ordered Al0.5In1.5O3 (Cm) by DFT-PBE → formation energy -1.8 eV/atom
pyrite-type ruthenium ditelluride by r2SCAN+rVV10 → density of states within about 0.4 eV of the Fermi level 0.418 states/eV per atom
ordered AlP0.6As0.4 (R3m), (11-20) surface plane, 5.9 Å thick film by DFT-HSE06 → calculated band gap 1.0 eV
ordered TlGaSe1.5Te0.5 (R3m), substitutional antimony on the selenium site (site 3 of 3), 16.7% Sb doping by r2SCAN+D3(BJ) → lattice constant a 4.033 Å, lattice constant c 49.01 Å, mean distance from the doped site to its 3 nearest neighbours 2.605 Å, change in volume per atom 0.325 %
calcium chloride (CaCl2) (R-3m) by PET-OMat-S (machine-learned potential) (remark: doubtful: it includes the strain energy of another functional's geometry) → formation energy -2.6 eV/atom; vs measured: CaCl2 (deformed rutile, Pnnm): formation enthalpy = -796 kJ/mol (298 K)
Mg3FeF8 (Cmmm) by DFT-HSE06 → calculated gap between filled and empty levels 4.393 eV, largest spin moment on one atom 3.739 μB
ordered WS1.75Te0.25 (P3m1), substitutional bromine on the sulfur site (site 2 of 7), site fraction 1/21 by DFT (LDA) (remark: doubtful: it includes the strain energy of another functional's geometry) → substitution energy 1.9 eV
SnGeS3Se (P1) by DFT (LDA) → energy of mixing from Sn2S3Se and Ge2S3Se in the C2 structure -3.277 meV/atom
trigonal LN, neutral lithium vacancy, 40-atom cell, chemical potentials of the pure elements by DFT-PBE → formation energy 5.0 eV
Ti4CS (F222) by DFT (LDA) → volume 15 Å³/atom
MgBe4Au3 (R3) by DFT-PBE → density of states within about 0.4 eV of the Fermi level 0.211 states/eV per atom
Cu (Fm-3m), (110) surface, 13.9 Å film by PBE+D3(BJ) → work function 4.3 eV; vs measured: work function = 4.48 eV (fcc, single crystal, (110) face, photoemission)
TiSn3S7Te (R3m) by DFT-PBE → lattice constant a 7.668 Å, lattice constant c 17.49 Å
CdCl2-type nickel dichloride, substitutional selenium on the chlorine site, -4.5% equibiaxial strain parallel to (0001), Se doping level 4.17% by PBE+D3(BJ) → lattice constant a 3.293 Å, lattice constant c 17.65 Å, mean distance from the doped site to its 3 nearest neighbours 2.357 Å, change in volume per atom 0.229 %
MoReS2Te2 (Imm2), substitutional indium on the rhenium site, site fraction 1/4 by DFT-PBEsol → substitution energy 1.5 eV
TaSiAs (P4/nmm), neutral interstitial hydrogen atom, supercell of 24 atoms by DFT-PBEsol → density of states within about 0.4 eV of the Fermi level 0.258 states/eV per atom
Ni5Al3 (Cmmm), biaxially strained by -2% in the (001) plane (tetragonal {110}) by revTPSS → density of states within about 0.4 eV of the Fermi level 0.455 states/eV per atom
HfN (P63/mmc), (10-10) surface, 5.5 Å film by DFT-PBE (remark: doubtful) → density of states within about 0.2 eV of the Fermi level 0.318 states/eV per atom
PdSn (Pnma), (010) surface plane, 3.9 Å thick film by PET-OMat-S (machine-learned potential) → surface energy 0.8 J/m2
MgAl2 (Cmcm) by PET-MAD-S 1.6 (machine-learned potential) → formation energy 0.0 eV/atom
mercuric sulfate (HgSO4) (Pmn21) by DFT-r2SCAN → calculated band gap 2.0 eV; vs measured: band gap = 4.13 eV (298 K, UV-Vis-NIR transmittance)
MoSSe (Cm) by HSE06@PBE → calculated smallest direct gap 1.802 eV
ordered Mg0.5Cd0.5Se (I-42d), (110) surface plane, 8.5 Å thick film by PBE0@PBE → calculated smallest direct gap 3.623 eV
AgTlTe (Pnma), (010) surface plane, 4.9 Å thick film by DFT-PBE → mean distance to the nearest neighbour 2.899 Å, distance between the film's outermost nuclei 3.614 Å, shortest distance between two atoms 2.734 Å
tellurium-I, (10-11) surface plane, 14.8 Å thick film by DFT-PBE → work function 5.2 eV; vs measured: Te (P3121): work function = 4.8 eV (approximate value)
ScNbSe4 (P2/m) by PBE+D3(BJ) → density of states within about 0.2 eV of the Fermi level 0.214 states/eV per atom
PbSnSeTe (R3m) by HSE06@PBE → calculated band gap 0.2 eV
CsZnBAs2O8 (P-1) by MACE-MPA-0 (machine-learned potential) → shear modulus (Hill average) 13.99 GPa, Young's modulus (Hill average) 35.16 GPa, highest zone-centre vibration of the computed cell 996.6 cm⁻¹, Poisson's ratio (Hill average) 0.257, longitudinal speed of sound in a polycrystal 3.369 km/s, transverse speed of sound in a polycrystal 1.928 km/s
CoNiSi4 (P4/mmm), neutral antisite cobalt on the nickel sublattice, 24-atom cell, chemical potentials of the pure elements by DFT-PBEsol → formation energy -0.3 eV
Si2CGe (P-4m2), neutral carbon vacancy, 32-atom supercell, -1% in-plane biaxial strain, (001)-oriented in the ordered crystal's frame, pure-element reservoirs by DFT (LDA) → formation energy 0.7 eV
calcium zirconium sulfide (CaZrS3) (Pnma) by DFT-PBEsol → volume 21 Å³/atom
Ta2NbSi6 (C222) by DFT-PBE → bulk modulus 182 GPa